DFT results

1. Bi2CoZr6 (P-62m), pH: 7: a Pourbaix diagram (r2SCAN, with tabulated energies of ions and oxides) driving force to decompose in water at pH 7 and 0 V 3.54 eV per atom, share of its atoms other than O and H that dissolve or leave as gas at pH 7 and 0 V 11 %, volume of the solids with oxygen that it turns into at pH 7 and 0 V, over its own 1.1
2. Cu2OsSc3 (P-3m1), pH: 7: a Pourbaix diagram (r2SCAN, with tabulated energies of ions and oxides) driving force to decompose in water at pH 7 and 0 V 2.50 eV per atom, share of its atoms other than O and H that dissolve or leave as gas at pH 7 and 0 V 0.00 %, volume of the solids with oxygen that it turns into at pH 7 and 0 V, over its own 0.9